First-principles data

1. Al1 Ga1 N1 P1 (space group P3m1): LDA K0 122 GPa
2. Al1 N5 Sc3 Y1 (space group Cm), +0.5% isotropic strain within the (010) plane: PET-OMat-S+D3(BJ) (machine-learned potential) volume 11.5 Å^3/atom
3. H1 In1 O2 (space group Pnnm): LDA density ρ 6.403 g cm⁻³, nearest-neighbor distance averaged over all atoms 1.451 Å, lattice parameter a 4.491 Å, b 5.237 Å, c lattice constant 3.260 Å, smallest separation between any indium atom and another atom 2.167 Å; vs lab value: H1 In1 O2 (Pmn21): density = 6.25 g/cm³ (X-ray density)
4. Cl6 Pb1 Si1 (space group C2), uniaxial [100] strain of -2.4%: PBE+D3(BJ) distance from chlorine to the furthest atom in its first coordination sphere 2.261 Å, ⟨ε⊥⟩ 0.824 %
5. Ag1 Au1 Bi2 Cd2 (space group R3m), -0.5% isotropic strain within the (0001) plane: SevenNet-l3i5 (machine-learned potential) strain energy Es 0.130 meV/atom, avg. in-plane stress (+ = tension) -0.162 GPa
6. Ni1 Pt1 Si4 (space group R-3m): PET-OMat-S (machine-learned potential) lowest ω_opt(Γ) (< 0 if imaginary) 55.01 cm⁻¹
7. rhombohedral GaLaO3 (space group R-3c), +2.4% isotropic strain within the (0001) plane: PET-MAD-S 1.6+D3(BJ) (machine-learned potential) volume 12.0 Å^3/atom; vs lab value: unstrained GaLaO3 (R-3c): volume = 11.91 Å³/atom (diffraction)
8. nickeline (NiAs): PBEsol lowest ω_opt(Γ) (< 0 if imaginary) 116.3 cm⁻¹
9. Co1 Pd2 Si6 (space group P-3m1): SevenNet-l3i5 (machine-learned potential) (remark: doubtful: it relaxed to a cell whose proportions differ from the given one's by over 8%) ΔEf -0.32 eV/atom
10. Ga1 Pb1 (space group Pm-3m): SCAN volume 25.0 Å^3/atom
11. In1 Li1 O1 (space group P4/mmm): LDA electronic density of states near the Fermi level (within about 0.2 eV) 0.144 states/eV per atom
12. ordered ZnSe0.5Te0.5 (space group P3m1): PBEsol direction-averaged hole mass mh (harmonic mean) 0.203 m_0, Hill-averaged shear modulus GH 25.13 GPa, VRH-averaged elastic modulus E 65.60 GPa, relative total energy (P-4m2 phase taken as zero) 9.56 meV/atom, ν (Hill average) 0.305